Computed values

| Crystal | Symmetry | System | Theory | Remark | Result | lab value |
|---|---|---|---|---|---|---|
| hcp Co | P6_3/mmc | (0001) surface plane, 6.0 Å thick film | GGA-PBE | - | net magnetic moment 1.66 μB/atom | - |
| wurtzite InP | P63mc | (11-20) surface, 4.2 Å film | GGA-PBE | - | electron affinity 3.55 eV | InP (F-43m): electron affinity 4.4 eV (approximate value) |
| tetragonal NbInN2 | P4/mmm | - | GGA-PBEsol | - | theoretical band gap 0.00 eV | - |
| MnP-type NiSi | Pnma | (100) surface, 12.8 Å film | GGA-PBE | - | theoretical band gap 0.00 eV | bulk NiSi (Pnma): band gap 0 eV (metallic, no gap) |
| monoclinic RbKLa2Te4 | C2/m | - | PET-OMat-S (machine-learned potential) | without LO-TO splitting | highest zone-center phonon frequency 138 cm-1 | - |
| tetragonal ScHfAg2 | P4/mmm | - | GGA-PBE | - | density of states within about 0.4 eV of the Fermi level 1.072 states/eV per atom | - |
| orthorhombic Ta3NbW4 | Pmmm | - | GGA-PBEsol | - | volume 16.5 Å³/atom | - |
| 1T''-NbTe2 | - | (010) surface plane, 5.4 Å thick film | rev-vdW-DF2 | - | theoretical band gap 0.00 eV | bulk NbTe2 (C2/m): band gap 0 eV (a metal, no gap) |
| CuPt-ordered Ga2PAs | - | (11-20) surface plane, 3.9 Å thick film | PBE0@PBE | - | theoretical smallest direct gap 3.271 eV | GaP0.5As0.5 (alloy, F-43m): smallest direct gap 2.04 eV (polycrystal, 1e+17 carriers per cm³, 300 K, electroreflectance) |
| In2Ga2AlAs5 | R3m | - | GGA-PBE | - | lattice constant a 4.186 Å; lattice constant c 51.42 Å; density 4.919 g/cm³; mean distance to the nearest neighbour 2.523 Å; shortest distance between two atoms 2.471 Å | - |
| rhombohedral WSSe | R3m | nanosheet, 1L | HSE06@PBE | doubtful | electron affinity 3.65 eV | - |
| monoclinic ZrSnS4 | P2/m | nanosheet, 2-layer | DFT-LDA | doubtful: the gap is so narrow that the bands may be crossed or inverted | theoretical band gap 0.06 eV | - |
| trigonal In6P3As2Sb | P3m1 | S_{As} (site 2 of 2), 1 out of 6 | GGA-PBE | doubtful: it includes the strain energy of another functional's geometry | substitution energy -0.19 eV | - |
| monoclinic WGeSi | C2/m | (100) surface plane, 12.4 Å thick film | revPBE | - | theoretical band gap 0.00 eV | - |
| tetragonal ZnCl2 | I-42d | (110) surface plane, 10.3 Å thick film | HSE06@PBE | - | theoretical band gap 5.11 eV | - |
| LiInO2 | I41/amd | (001) surface, 9.5 Å film | HSE06@PBE | - | electron affinity 4.02 eV | - |